Computed values

trigonal barium manganese molybdenum oxide BaMnMoO₆ (P312, no. 149)
functional: r²SCAN+U
remark: without LO-TO splitting
maximum zone-center phonon frequency (no LO-TO splitting): 768 cm^-1

rhombohedral La(HCO₂)₃ (lanthanum(III) formate) (R3m, no. 160)
functional: r2SCAN
remark: without LO-TO splitting
maximum zone-center phonon frequency (no LO-TO splitting): 3022 cm^-1

monoclinic La₂(SO₄)₃ (lanthanum sulphate) (C2/c, no. 15)
functional: r2SCAN
remark: without LO-TO splitting
maximum zone-center phonon frequency (no LO-TO splitting): 1277 cm^-1

triclinic Tl₂Ni(H₂P₂O₇)₂·2H₂O (P1̄, no. 2)
functional: r²SCAN+U+rVV10
remark: without LO-TO splitting
maximum zone-center phonon frequency (no LO-TO splitting): 3398 cm^-1

BiF3 (P-3c1)
functional: r2SCAN
remark: has imaginary modes; without LO-TO splitting
maximum zone-center phonon frequency (no LO-TO splitting): 439 cm^-1

tetragonal lanthanum molybdenum nitride La₃MoN₅ (I4/mcm, no. 140)
functional: r2SCAN
remark: has imaginary modes; without LO-TO splitting
maximum zone-center phonon frequency (no LO-TO splitting): 908 cm^-1

hexagonal ZnSe (zinc monoselenide) (P6₃mc, no. 186)
functional: r2SCAN
remark: without LO-TO splitting
maximum zone-center phonon frequency (no LO-TO splitting): 246 cm^-1
expt.: ZnSe (zincblende, F-43m): highest zone-centre phonon 207 cm⁻¹ (Raman scattering)

rhombohedral Cu₃TaTeS₃ (R3m, no. 160)
functional: r2SCAN
remark: without LO-TO splitting
maximum zone-center phonon frequency (no LO-TO splitting): 417 cm^-1

SrCaTi2O6 (Cmcm)
functional: r2SCAN
remark: has imaginary modes; without LO-TO splitting
maximum zone-center phonon frequency (no LO-TO splitting): 823 cm^-1

LaCrF6 (Fm-3m)
functional: r²SCAN+U
remark: has imaginary modes; without LO-TO splitting
maximum zone-center phonon frequency (no LO-TO splitting): 623 cm^-1

monoclinic CdP₄ (cadmium tetraphosphide) (P2₁/c, no. 14)
functional: r2SCAN
remark: without LO-TO splitting
maximum zone-center phonon frequency (no LO-TO splitting): 479 cm^-1

rhombohedral ordered HgTe₀.₈Se₀.₂ (R3m, no. 160)
functional: r²SCAN+rVV10
remark: without LO-TO splitting
maximum zone-center phonon frequency (no LO-TO splitting): 162 cm^-1

inverse spinel magnesium gallium oxide (P4₁22, no. 91)
functional: r2SCAN
remark: without LO-TO splitting
maximum zone-center phonon frequency (no LO-TO splitting): 736 cm^-1
expt.: MgGa2O4 (alloy, Fd-3m): highest zone-centre phonon 752.2 cm⁻¹ (Raman)

orthorhombic Na₂ZnSi₂O₆ (Fdd2, no. 43)
functional: r2SCAN
remark: without LO-TO splitting
maximum zone-center phonon frequency (no LO-TO splitting): 1076 cm^-1

tetragonal Sr₄GeTe₅ (I4, no. 79)
functional: r²SCAN+rVV10
remark: without LO-TO splitting
maximum zone-center phonon frequency (no LO-TO splitting): 157 cm^-1

monoclinic calcium zirconium oxide CaZr₄O₉ (C2/m, no. 12)
functional: r2SCAN
remark: has imaginary modes; without LO-TO splitting
maximum zone-center phonon frequency (no LO-TO splitting): 716 cm^-1

orthorhombic LiClO₄ (lithium perchlorate) (Pnma, no. 62)
functional: r2SCAN
remark: has imaginary modes; without LO-TO splitting
maximum zone-center phonon frequency (no LO-TO splitting): 1202 cm^-1

monoclinic aluminum ruthenium oxide AlRuO₄ (P2₁/c, no. 14)
functional: r2SCAN
remark: without LO-TO splitting
maximum zone-center phonon frequency (no LO-TO splitting): 798 cm^-1

monoclinic Pu(SO₄)(TeO₃) (P2₁/c, no. 14)
functional: r²SCAN+rVV10
remark: without LO-TO splitting
maximum zone-center phonon frequency (no LO-TO splitting): 1205 cm^-1

tetragonal Cu₂GeF₆ (P4₂/mnm, no. 136)
functional: r2SCAN
remark: has imaginary modes; without LO-TO splitting
maximum zone-center phonon frequency (no LO-TO splitting): 567 cm^-1

trigonal sodium indium chloride Na₃InCl₆ (P3̄1c, no. 163)
functional: r²SCAN+rVV10
remark: without LO-TO splitting
maximum zone-center phonon frequency (no LO-TO splitting): 294 cm^-1

rhombohedral magnesium chromium titanium sulfide Mg₂Cr₃TiS₈ (R3̄m, no. 166)
functional: r2SCAN
remark: without LO-TO splitting
maximum zone-center phonon frequency (no LO-TO splitting): 383 cm^-1

Ni(NO3)2·2H2O (P21/c)
functional: r²SCAN+U+rVV10
remark: without LO-TO splitting
maximum zone-center phonon frequency (no LO-TO splitting): 3670 cm^-1

tetragonal thallium barium niobium oxide TlBa₂NbO₆ (I4/m, no. 87)
functional: r2SCAN
remark: without LO-TO splitting
maximum zone-center phonon frequency (no LO-TO splitting): 768 cm^-1

SrRuO3 (Cm)
functional: r2SCAN
remark: has imaginary modes; without LO-TO splitting
maximum zone-center phonon frequency (no LO-TO splitting): 660 cm^-1

monoclinic Cu₂Mg₃(PO₄)₃ (C2/c, no. 15)
functional: r2SCAN
remark: without LO-TO splitting
maximum zone-center phonon frequency (no LO-TO splitting): 1125 cm^-1

rhombohedral cobalt hafnium fluoride CoHfF₆ (R3̄, no. 148)
functional: r²SCAN+U
remark: without LO-TO splitting
maximum zone-center phonon frequency (no LO-TO splitting): 651 cm^-1

InAl3N4 (Cm)
functional: r2SCAN
remark: without LO-TO splitting
maximum zone-center phonon frequency (no LO-TO splitting): 743 cm^-1

monoclinic LiOH·H₂O (C2/m, no. 12)
functional: r²SCAN+rVV10
remark: without LO-TO splitting
maximum zone-center phonon frequency (no LO-TO splitting): 3723 cm^-1
expt.: highest zone-centre phonon 3570 cm⁻¹ (diffuse-reflectance infrared spectroscopy)

Cs3AsO4 (Pnma)
functional: r2SCAN
remark: without LO-TO splitting
maximum zone-center phonon frequency (no LO-TO splitting): 798 cm^-1

hexagonal cesium thulium sulfide CsTmS₂ (P6₃/mmc, no. 194)
functional: r²SCAN+rVV10
remark: without LO-TO splitting
maximum zone-center phonon frequency (no LO-TO splitting): 295 cm^-1

orthorhombic Ba₃Pb₂(BO₃)₃Br (C222₁, no. 20)
functional: r2SCAN
remark: without LO-TO splitting
maximum zone-center phonon frequency (no LO-TO splitting): 1274 cm^-1